Simulation summary

With DFT-PBEsol, we obtain for ordered Sn0.25Ge0.25Si0.5O2 (C2) a lowest zone-center optical phonon frequency (negative if imaginary) of 67.21 cm-1.
Calculations on Cu2Cr6CN (Fm-3m) (+1.2% biaxial strain in the (111) plane) with DFT-r2SCAN yield a density of states within about 0.2 eV of the Fermi energy of 1.264 states/eV per atom, an E_strained − E_unstrained of 2.620 meV/atom and an average in-plane stress (tensile positive) of 3.413 GPa.
Calculations on fluorite-type cobalt disilicide with DFT-PBEsol yield a lowest zone-center optical phonon frequency (negative if imaginary) of 340.7 cm-1.
With DFT-r2SCAN, we obtain for dhcp Pd (P63/mmc) (+3% biaxial strain in the (0001) plane) (remark: doubtful) a Fermi velocity averaged over the Fermi surface of 2.123 10⁵ m/s.
Calculations on MgZnGe2O6 (R3) with DFT-PBE (remark: doubtful: it includes the strain energy of another functional's geometry) yield an E_f of -1.82 eV/atom.
With DFT-PBEsol, we obtain for Ni2PdSn (Fm-3m) (remark: without LO-TO splitting) a highest phonon wavenumber at q = 0 (without LO–TO splitting) of 225 cm-1.
With r2SCAN+D3(BJ), we obtain for ordered In0.5Ga0.5P0.5As0.5 (R3m) a computed band-gap energy of 0.46 eV.
Calculations on Ti2CN (P3m1) (+1.2% uniaxial strain along [0001]) with GFN1-xTB (tight binding) yield an E_strained − E_unstrained of 1.526 meV/atom and a uniaxial stress (+ tensile, − compressive) of 3.840 GPa.
Calculations on AsCuS2 (P3m1) with SCAN yield an E_f of -0.20 eV/atom.
As measured, Ba (Im-3m) has a bulk modulus of 9.8 GPa (298 K, compressibility). With DFT-PBEsol, we obtain for Ba (barium) (Fm-3m) a bulk modulus of 9 GPa.
Calculations on Mn2SeTe (P-4m2) with DFT-PBEsol (remark: not the ground state) yield a density of states within about 0.2 eV of the Fermi energy of 0.536 states/eV per atom, a Fermi velocity averaged over the Fermi surface of 2.327 10⁵ m/s, a spin polarization near the Fermi level of -36.72 % and a largest single-site spin moment (m_max) of 4.251 μB.
With r2SCAN+D3(BJ), we obtain for Sn2GeSe6 (P-31m) (+2.4% biaxial strain in the (0001) plane) an ε_zz (z normal to the (0001) plane) of -2.040 %.
In the lab, FeAs (Pnma) at ambient pressure shows a band gap of 0 eV (metallic, no gap). With DFT-PBE, we obtain for MnP-type iron arsenide (at 5 GPa) a computed band-gap energy of 0.00 eV.
With SevenNet-0 (machine-learned potential), we obtain for the lithium zinc germanide Li2ZnGe (Cmcm) a lowest zone-center optical phonon frequency (negative if imaginary) of 60.35 cm-1.
Calculations on Mn2SbCl (P-6m2) with DFT-HSE06 yield a net magnetic moment μ of 0.00 Bohr magnetons per atom.
Calculations on GaSbSeTe2 (Imm2) with PET-MAD-S 1.6 (machine-learned potential) yield an E_f of -0.07 eV/atom.
Calculations on ordered Sn0.2Si0.8C (I-4m2) (+3% biaxial strain in the (100) plane, other dimensions held) with PET-OMAD-S (machine-learned potential) yield an E_strained − E_unstrained of 30.04 meV/atom and an average in-plane stress (tensile positive) of 13.31 GPa.
With PET-OMat-S (machine-learned potential), we obtain for the manganese platinum cobalt boride MnPt2CoB2 (Cm) (remark: without LO-TO splitting) a highest phonon wavenumber at q = 0 (without LO–TO splitting) of 515 cm-1.
Calculations on alpha-lithium aluminate (R-3m) (+1% biaxial strain in the (0001) plane) with rigid-ion Morse (force field) yield a lowest zone-center optical phonon frequency (negative if imaginary) of 289.1 cm-1.
With PBE0, we obtain for the thallium scandium fluoride TlScF4 (P4/mmm) a computed direct band gap of 6.673 eV.
With rVV10, we obtain for LuTaO4 (P2/c) (remark: doubtful: it includes the strain energy of another functional's geometry) a ΔE (vs. P-4m2 phase) of -169.1 meV/atom.
Calculations on the scandium yttrium gallium nitride Sc3YGaN5 (Cm) with PET-OMat-S (machine-learned potential) yield an E_f of -1.49 eV/atom.
In experiments on ZrO2 (P42/nmc), the band gap is 5.8 eV (tetragonal). Calculations on ZrO2 (zirconia) (P42/nmc) with GLLB-SC yield a computed band-gap energy of 7.20 eV.
With DFT-PBEsol, we obtain for a 2D sheet of Ge2MoCrTe6 a density of states within about 0.2 eV of the Fermi energy of 0.316 states/eV per atom, a spin polarization near the Fermi level of 12.96 % and a largest single-site spin moment (m_max) of 2.855 μB.
With rev-vdW-DF2, we obtain for Si5C7 (Amm2) an E_f of 0.67 eV/atom.
With DFT-PBEsol, we obtain for a 2D sheet of FeMgClBr3 an average nearest-neighbor distance of 2.536 angstrom, a vertical distance between the top and bottom atoms of 3.011 angstrom, a cell parameter a of 3.675 angstrom, a b of 6.433 angstrom and a ⟨d⟩ from the Fe site to its 6 NNs of 2.570 angstrom.
In the lab, PbS (Fm-3m) shows a volume of 25.86 Å³/atom (120 K, diffraction). With DFT (LDA), we obtain for galena (lead sulfide) a mean atomic volume of 25.0 A^3/atom.
With DFT-PBEsol, we obtain for the hafnium tungsten nitride HfW2N3 (P-3m1) a density of states within about 0.4 eV of the Fermi energy of 0.541 states/eV per atom.
With WC, we obtain for a 2D sheet of TiBr3 (titanium tribromide) a net magnetic moment μ of 0.25 Bohr magnetons per atom.
Calculations on FeSb2 (iron diantimonide) (Pnnm) (-0.75% biaxial strain in the (010) plane) with DFT-PBEsol yield an E_strained − E_unstrained of 1.883 meV/atom and an average in-plane stress (tensile positive) of -2.163 GPa.
Calculations on ordered ZrSi0.5Ge0.5 (C2/m) with optB88-vdW yield a density of states within about 0.2 eV of the Fermi energy of 0.413 states/eV per atom and a Fermi velocity averaged over the Fermi surface of 3.807 10⁵ m/s.
Calculations on the gallium aluminum arsenide GaAl2As3 (P3m1) with DFT-PBE (remark: doubtful) yield an ε_s of 13.3.